Simulation summary

In experiments on MgGeO3 (Pbca), the optical gap is 5.68 eV (polycrystal, 295 K, diffuse reflectance). Within PBEsol, post-perovskite MgGeO3 (Cmcm) is found to have a computed band gap of 2.77 eV.
Au3InSb (P2/m) was studied in PBEsol, where its density of states within about 0.2 eV of the Fermi level equals 0.350 states/eV per atom.
Measurements on MnZn2Ta2O8 (C2/c) find a = 19.286, b = 5.922, c = 5.228 Å (single crystal, single-crystal X-ray diffraction, on the paper's own axes). MnZn2Ta2O8 (C2/c) was studied in PBE+U, where its lattice constant a equals 19.66 Å, its lattice constant b equals 5.975 Å, its lattice constant c equals 5.317 Å and its β of the conventional cell equals 90.10 °.
ordered GaAs0.5Sb0.5 (Cm) was studied in PBE, where its density of states within about 0.2 eV of the Fermi level equals 0.336 states/eV per atom.
ordered In0.5Ga0.5Bi (R3m) (-0.8% equibiaxial strain in (0001)) was studied in PET-MAD-S 1.6 (machine-learned potential), where its volume equals 34.9 Å³ per atom.
Experiment gives O3 Sr1 Ti1 (cubic perovskite, Pm-3m) a highest zone-centre phonon of 546 cm⁻¹ (earlier experimental reports). Within PBE, O3 Sr1 Ti1 (R3m) (remark: without LO-TO splitting) is found to have a highest zone-center phonon frequency of 546 cm⁻¹.
Within PBEsol, N4 Ta1 W2 Zr1 (R-3m) is found to have a density of 13.71 g/cm³, a mean distance to the nearest neighbour of 2.168 Å, a lattice constant a of 3.134 Å, a lattice constant c of 29.73 Å and a mean distance from the W site to its 6 nearest neighbours of 2.174 Å.
Within SevenNet-0+D3(BJ) (machine-learned potential), MgZn2O3 (P21/m) is found to have an energy relative to the P2/m order of 1.092 meV/atom.